r2SCAN+U gives Na4Mn3Si2O9 in Cm a largest atom-resolved magnetic moment of 4.04 Bohr magnetons, a magnetisation μ0M of 0.00 T and an energy of the lowest non-ferromagnetic order relative to the ferromagnetic state of -74 meV per magnetic atom. r2SCAN+U gives KFeO2 in Pna21 a largest atom-resolved magnetic moment of 3.68 Bohr magnetons, a magnetisation μ0M of 0.00 T and an energy of the lowest non-ferromagnetic order relative to the ferromagnetic state of -315.3 meV per magnetic atom. Measurements on KFeO2 (Pbca) find an ordered moment of 3.91 μB (for Fe). r2SCAN+U gives rubidium tetrafluoroferrate(III) in P4/mbm a largest atom-resolved magnetic moment of 4.03 Bohr magnetons, a magnetisation μ0M of 0.00 T and an energy of the lowest non-ferromagnetic order relative to the ferromagnetic state of -92 meV per magnetic atom. r2SCAN+rVV10 predicts that the rubidium copper mercury bromide Rb2CuHgBr6 in P21/c has a largest atom-resolved magnetic moment of 0.46 Bohr magnetons, a magnetisation μ0M of 0.00 T and an energy of the lowest non-ferromagnetic order relative to the ferromagnetic state of -5 meV per magnetic atom. DFT (r2SCAN) gives intermetallic Mn2NiRh in P4/mmm a largest atom-resolved magnetic moment of 3.77 Bohr magnetons, a magnetisation μ0M of 1.99 T, a magnitude of the spin polarisation P at the Fermi energy of 71 % and an energy of the lowest non-ferromagnetic order relative to the ferromagnetic state of 21 meV per magnetic atom. DFT (r2SCAN) gives Ca4Gd3I17 in Cm (remark: the magnetic order is undecided) a largest atom-resolved magnetic moment of 7.01 Bohr magnetons, a magnetisation μ0M of 0.21 T and an energy of the lowest non-ferromagnetic order relative to the ferromagnetic state of 0.0 meV per magnetic atom. DFT (r2SCAN) predicts that the barium ruthenium phosphide Ba2RuP in P4/nmm has a largest atom-resolved magnetic moment of 0.10 Bohr magnetons, a magnetisation μ0M of 0.04 T, a magnitude of the spin polarisation P at the Fermi energy of 13 % and an energy of the lowest non-ferromagnetic order relative to the ferromagnetic state of 43 meV per magnetic atom. DFT (r2SCAN) predicts that the rhenium manganese silicide ReMnSi in Pnma has a largest atom-resolved magnetic moment of 3.54 Bohr magnetons, a magnetisation μ0M of 0.00 T, a magnitude of the spin polarisation P at the Fermi energy of 0.0 % and an energy of the lowest non-ferromagnetic order relative to the ferromagnetic state of -123.8 meV per magnetic atom. DFT (r2SCAN) predicts that the europium scandium thorium oxide EuSc2ThO6 in Pmc21 (remark: the magnetic order is undecided) has a largest atom-resolved magnetic moment of 6.67 Bohr magnetons, a magnetisation μ0M of 0.62 T and an energy of the lowest non-ferromagnetic order relative to the ferromagnetic state of 0.0 meV per magnetic atom. DFT (r2SCAN) predicts that the gadolinium yttrium copper telluride GdYCu2Te4 in Cccm has a largest atom-resolved magnetic moment of 7.01 Bohr magnetons, a magnetisation μ0M of 0.00 T and an energy of the lowest non-ferromagnetic order relative to the ferromagnetic state of -4 meV per magnetic atom. DFT (r2SCAN) predicts that the calcium yttrium carbide CaY2C in P63/mmc has a largest atom-resolved magnetic moment of 0.06 Bohr magnetons, a magnetisation μ0M of 0.05 T, a magnitude of the spin polarisation P at the Fermi energy of 50 % and an energy of the lowest non-ferromagnetic order relative to the ferromagnetic state of 15.3 meV per magnetic atom. r2SCAN+rVV10 gives CoICl in Cc a largest atom-resolved magnetic moment of 2.38 Bohr magnetons, a magnetisation μ0M of 0.00 T and an energy of the lowest non-ferromagnetic order relative to the ferromagnetic state of -42 meV per magnetic atom. DFT (r2SCAN) predicts that intermetallic NpFe4Al8 in I4/mmm has a largest atom-resolved magnetic moment of 3.45 Bohr magnetons, a magnetisation μ0M of 0.22 T, a magnitude of the spin polarisation P at the Fermi energy of 1 % and an energy of the lowest non-ferromagnetic order relative to the ferromagnetic state of -25 meV per magnetic atom. r2SCAN+U+rVV10 predicts that Ruddlesden-Popper Sr3Cr2O7 has a largest atom-resolved magnetic moment of 1.64 Bohr magnetons, a magnetisation μ0M of 0.00 T and an energy of the lowest non-ferromagnetic order relative to the ferromagnetic state of -64 meV per magnetic atom. r2SCAN+U+rVV10 predicts that FePCl8 in Pbcm has a largest atom-resolved magnetic moment of 3.89 Bohr magnetons, a magnetisation μ0M of 0.00 T and an energy of the lowest non-ferromagnetic order relative to the ferromagnetic state of -2 meV per magnetic atom. DFT (r2SCAN) gives the sodium lithium manganese chloride NaLiMn2Cl6 in P21212 a largest atom-resolved magnetic moment of 4.45 Bohr magnetons, a magnetisation μ0M of 0.00 T and an energy of the lowest non-ferromagnetic order relative to the ferromagnetic state of -37 meV per magnetic atom. DFT (PBE) predicts that TiVCl6 in R-3 has a largest atom-resolved magnetic moment of 2.06 Bohr magnetons, a magnetisation μ0M of 0.19 T, a magnitude of the spin polarisation P at the Fermi energy of 100 % and an energy of the lowest non-ferromagnetic order relative to the ferromagnetic state of 38.5 meV per magnetic atom. r2SCAN+rVV10 gives the thallium iron fluoride Tl3FeF6 in P21/c a largest atom-resolved magnetic moment of 4.00 Bohr magnetons, a magnetisation μ0M of 0.00 T and an energy of the lowest non-ferromagnetic order relative to the ferromagnetic state of -3 meV per magnetic atom. DFT (r2SCAN) gives the silver copper fluoride AgCuF3 in I4/mcm a largest atom-resolved magnetic moment of 0.73 Bohr magnetons, a magnetisation μ0M of 0.00 T and an energy of the lowest non-ferromagnetic order relative to the ferromagnetic state of -49 meV per magnetic atom. r2SCAN+U predicts that the cesium rubidium chromium oxide Cs2RbCrO4 in P21 (remark: the magnetic order is undecided) has a largest atom-resolved magnetic moment of 0.77 Bohr magnetons, a magnetisation μ0M of 0.07 T and an energy of the lowest non-ferromagnetic order relative to the ferromagnetic state of 0.0 meV per magnetic atom. DFT (r2SCAN) gives intermetallic VFe2Ni in F-43m a largest atom-resolved magnetic moment of 2.93 Bohr magnetons, a magnetisation μ0M of 0.80 T and a magnitude of the spin polarisation P at the Fermi energy of 31 %. r2SCAN+rVV10 gives CuCl2 in C2/c a largest atom-resolved magnetic moment of 0.58 Bohr magnetons, a magnetisation μ0M of 0.00 T and an energy of the lowest non-ferromagnetic order relative to the ferromagnetic state of -4 meV per magnetic atom. When CuCl2 (monoclinic layered, C2/m) is measured, the ordered moment is 0.5 μB (for Cu, 2 K, neutron powder diffraction). DFT (r2SCAN) predicts that the bismuth aluminum iridium oxide BiAlIrO6 in P312 has a largest atom-resolved magnetic moment of 1.01 Bohr magnetons, a magnetisation μ0M of 0.00 T and an energy of the lowest non-ferromagnetic order relative to the ferromagnetic state of -98 meV per magnetic atom. DFT (r2SCAN) gives A15 niobium-tin a largest atom-resolved magnetic moment of 0.10 Bohr magnetons, a magnetisation μ0M of 0.08 T, a magnitude of the spin polarisation P at the Fermi energy of 19 % and an energy of the lowest non-ferromagnetic order relative to the ferromagnetic state of 1.5 meV per magnetic atom. DFT (PBE) predicts that the rubidium lithium iron oxide Rb2LiFeO4 in C2 has a largest atom-resolved magnetic moment of 1.93 Bohr magnetons, a magnetisation μ0M of 0.00 T and an energy of the lowest non-ferromagnetic order relative to the ferromagnetic state of -1 meV per magnetic atom. DFT (r2SCAN) predicts that NiPdF4 in P21/c has a largest atom-resolved magnetic moment of 1.70 Bohr magnetons, a magnetisation μ0M of 0.00 T and an energy of the lowest non-ferromagnetic order relative to the ferromagnetic state of -41 meV per magnetic atom. r2SCAN+U predicts that LiAuCr2O4 in P-3m1 has a largest atom-resolved magnetic moment of 2.42 Bohr magnetons, a magnetisation μ0M of 0.00 T and an energy of the lowest non-ferromagnetic order relative to the ferromagnetic state of -17 meV per magnetic atom. DFT (PBEsol) gives CrCoSi in P3m1 a largest atom-resolved magnetic moment of 1.34 Bohr magnetons, a magnetisation μ0M of 0.36 T and a magnitude of the spin polarisation P at the Fermi energy of 100 %. DFT (r2SCAN) gives the lead copper oxide PbCu2O4 in I41/a a largest atom-resolved magnetic moment of 0.58 Bohr magnetons and a magnitude of the spin polarisation P at the Fermi energy of 0.0 %. DFT (PBE) predicts that the thallium chromium chloride TlCrCl3 in Cmcm has a largest atom-resolved magnetic moment of 3.25 Bohr magnetons, a magnetisation μ0M of 0.00 T and an energy of the lowest non-ferromagnetic order relative to the ferromagnetic state of -102 meV per magnetic atom. r2SCAN+rVV10 predicts that the rubidium iron beryllium arsenide RbFeBeAs2 in Cmme has a largest atom-resolved magnetic moment of 3.01 Bohr magnetons and an energy of the lowest non-ferromagnetic order relative to the ferromagnetic state of -335 meV per magnetic atom. DFT (r2SCAN) predicts that La6Mn4P4O7 in Pccm has a largest atom-resolved magnetic moment of 3.77 Bohr magnetons and a magnetisation μ0M of 0.00 T.